Computed values

Measurements on NiSO4·H2O (C2/c) find a bulk modulus of 63.4 GPa (single crystal, single-crystal XRD in a diamond-anvil cell to 2.3 GPa). At the vdW-DF-cx, Reuss's bound, as under hydrostatic pressure level, NiSO₄·H₂O in C2/c shows a bulk modulus B_0 of 64 GPa.

According to vdW-DF-cx, thallium arsenic selenide in R3m has a bulk modulus B_0 of 25 GPa.

In experiments on ICl (P21/c), the volume is 35.72 Å³/atom (diffraction). According to r²SCAN+D4, ICl in P21/c has a V/N of 34.9 Å3/atom.

Experiment gives MoSe2 (P63/mmc) a refractive index of 4.22 and a size of the birefringence of 1.44 (layered, uniaxial, at 1550 nm, optically negative, spectroscopic ellipsometry). According to RPBE, 2H-molybdenum diselenide (remark: it relaxed far from the starting structure; of the electrons alone, at long wavelengths) has a refractive index of 3.07 and a Δn of 1.91.

Experimentally, ScAg (Pm-3m) has a volume of 19.86 Å³/atom (diffraction). At the vdW-DF3-opt2 level, B2 ScAg in Pm-3m shows a V/N of 19.6 Å3/atom.

Measurements on CsI (Pm-3m) find a C44 of 6.29 GPa (CsCl type, single crystal, 298 K, adiabatic). According to PBE0, CsCl-type cesium iodide has an elastic stiffness constant C33 of 21.9 GPa, an elastic stiffness constant C44 of 4.6 GPa and an elastic stiffness constant C66 of 4.6 GPa.

As measured, LaCuO2 (R-3m) has a highest zone-centre phonon of 652 cm⁻¹ (3-layer polytype, powder, Raman). According to r²SCAN0, delafossite LaCuO₂ in R-3m (remark: without LO-TO splitting) has a highest Γ-point phonon frequency of 662 cm^-1.

According to PBE+D3, Sr-122 in I4/mmm has an E_form of -0.59 eV atom⁻¹.

According to r²SCAN+rVV10, corrected for spin-orbit coupling, CsBi₃Se₅ in Pnma has an E_form of -0.59 eV atom⁻¹.

Measurements on ScCl3 (R-3) find a formation enthalpy of -2.332 eV/atom (298 K). According to GGA-PBE, scandium chloride in R-3 has an E_form of -2.17 eV atom⁻¹.

At the r²SCANh level, KCu₄AsS₄ in P2₁ shows an E_form of -0.51 eV atom⁻¹.

According to r²SCAN, Pd2In3 in P-3m1 has a V/N of 20.0 Å3/atom.

In experiments on CuFeO2 (R-3m), the saturation moment per atom is 1.25 μB (delafossite, rhombohedral, powder, in a saturating field, 8 K, pulsed-field magnetization). According to BLYP, 3R-cuprous ferrite (remark: in its own antiferromagnetic order) has a magnetization M of 0.00 μB/atom.

At the r²SCAN+D4 level, NbAu2 in P6/mmm shows an E_form of -0.17 eV atom⁻¹.

According to r²SCAN, TaPt₃ in P2₁/m has a lattice parameter a of 4.892 Å, a lattice constant b of 5.560 Å and a β of 100.61 degrees.

In the lab, IrAs2 (P21/c) shows an optical gap of 1.0 eV (arsenopyrite type, powder, 298 K, approximate value, diffuse reflectance). According to r²SCAN with independent particles and HSE06's gap, where absorption reaches 1 per μm, iridarsenite (iridium diarsenide) in P2₁/c (structure from r2SCAN relaxation) (remark: by direct transitions alone, 0.35 eV above the indirect gap) has a computed E_g (optical) of 1.66 eV.

As measured, Tl3PS4 (Pnma) has a band gap of 2.2 eV (from P K emission and absorption edges, error 0.3 eV, X-ray emission and absorption). According to HSE06 with spin-orbit coupling, thallium tetrathiophosphate in Pnma (at the r2SCAN+rVV10 geometry) has a computed VBM–CBM gap of 2.42 eV.

According to r²SCAN+rVV10, La₄FeSb₂S₁₀ in Pbcm has a spin moment of iron of 3.17 μ_B.

According to BLYP, GdPd₃ in Pm-3m has a spin moment of gadolinium of 6.93 μ_B.

In experiments on Cu3N (Pm-3m), the volume is 13.87 Å³/atom (diffraction). According to GGA-PBE, cubic copper nitride has a V/N of 14.0 Å3/atom.

At the BEEF-vdW level, FeB-type lanthanum monosilicide shows a magnetization M of 0.00 μB/atom.

When SrMoO4 (I41/a) is measured, the formation enthalpy is -371.3 kcal/mol (298 K). At the optB86b-vdW level, tetragonal strontium molybdate shows an E_form of -2.73 eV atom⁻¹.

Experimentally, ZnTe (F-43m) has a C44 of 31.1 GPa (cubic, single crystal, 298 K). According to optB88-vdW, ZnTe in F-43m has an elastic stiffness constant C33 of 63.5 GPa, an elastic stiffness constant C44 of 29.2 GPa and an elastic stiffness constant C66 of 29.2 GPa.

According to r²SCAN+U+rVV10, at 300 K with vibrations, chromium(III) oxychloride in Pmmn has a V/N of 16.0 Å3/atom.